{"compound": "BiAlBa2O6", "space_group": "Fm-3m, #225", "method": "HSE06", "theoretical smallest valence-to-conduction band gap at the same k-point [eV]": 1.384}
{"compound": "orthorhombic calcium zirconate", "system": "+1.6% [010] uniaxial strain", "method": "r2SCAN", "volume [Å³/atom]": 13.1, "measured": "unstrained CaZrO3 (Pnma): volume = 12.87 Å³/atom (diffraction)"}
{"compound": "GaPtCr", "space_group": "P3m1, #156", "method": "MACE-MPA-0 (machine-learned potential)", "lowest Γ-point phonon frequency excluding acoustic modes (imaginary reported as negative) [cm^-1]": 60.73}
{"compound": "niobium arsenide", "space_group": "Cmcm, #63", "method": "PBEsol", "volume [Å³/atom]": 16.8, "measured": "NbAs (I41md): volume = 17.39 Å³/atom (diffraction)"}
{"compound": "MoPdO4", "space_group": "P2/c, #13", "method": "PBEsol", "optical reflectance for 589 nm light [%]": 42.41, "589 nm refractive index": 2.418, "extinction coefficient at 589 nm": 2.261, "193 nm refractive index": 1.494, "extinction coefficient at 193 nm": 1.207}
{"compound": "BaPdPt2O6", "space_group": "Cmmm", "method": "r2SCAN", "θ_D^el [K]": 340.1}
{"compound": "Lu2ScAlO6", "space_group": "C2/m", "system": "+3% uniaxial strain along [010], other dimensions held", "method": "r2SCAN", "hole effective mass (harmonic mean over directions) [mₑ]": 1.398, "strain energy E_s [meV atom⁻¹]": 9.900, "uniaxial tensile stress (negative in compression) [GPa]": 9.205}
{"compound": "NiVY2O6", "space_group": "R-3, #148", "method": "MACE-MPA-0 (machine-learned potential)", "elastic constant C11 [GPa]": 260.6, "elastic constant C12 [GPa]": 180.6, "elastic constant C13 [GPa]": 70.66, "elastic constant C33 [GPa]": 161.2, "elastic constant C44 [GPa]": 31.29}
{"compound": "NiLuF5", "space_group": "C2/c, #15", "method": "WC", "max. atomic spin moment m_s [μ_B]": 1.706}
{"compound": "V5Zr4", "space_group": "I4/mmm, #139", "method": "PBEsol", "D(E) averaged from about 0.2 eV below to about 0.2 eV above E_F [states/eV per atom]": 1.482, "spin polarization near the Fermi level [%]": -1.45, "max. atomic spin moment m_s [μ_B]": 0.374}
{"compound": "ZnRh4Zr2Sc", "space_group": "R-3m, #166", "method": "r2SCAN", "lattice parameter along the a axis [Å]": 4.514, "unit-cell edge length c [Å]": 22.19, "mass density [g/cc]": 8.965, "mean nearest-neighbour distance [Å]": 2.728, "distance from zinc to the closest atom in its first coordination shell [Å]": 2.779, "maximum first-shell Zn–neighbour separation r_max [Å]": 3.129}
{"compound": "C28H16S2", "space_group": "P21/c, #14", "method": "rVV10", "volume [Å³/atom]": 9.9, "measured": "volume = 10.14 Å³/atom (113 K, diffraction)"}